compound & space group & case & observed & method & mean atomic volume [Å³ per atom] \\
\hline
MoCu & Pmma & - & - & r2SCAN & 13.6 \\
Heusler MnNi$_2$Sb & Fm-3m & +1% uniaxial strain along [001] & unstrained MnNi2Sb (Fm-3m): volume = 13.50 Å³/atom (diffraction) & PET-OMat-S (machine-learned potential) & 13.9 \\
2H-tungsten(IV) telluride & P6$_3$/mmc & - & - & vdW-DF-cx & 25.4 \\
Heusler CrNi$_2$Al & - & - & - & PET-OMat-S (machine-learned potential) & 12.0 \\
CeRuSbO & P4/nmm & - & - & PBEsol & 18.1 \\
ordered Zn$_{0.25}$Hg$_{0.75}$S$_{0.25}$Te$_{0.75}$ & R3m & - & - & SevenNet-0 (machine-learned potential) & 32.5 \\
Pt$_6$CdAl & P4/mmm & - & - & r2SCAN & 15.4 \\
Sb$_2$Se$_2$Te & R-3m & - & Sb2Se2Te (R3m): volume = 28.79 Å³/atom (diffraction) & PET-OMAD-S+D3(BJ) (machine-learned potential) & 26.3 \\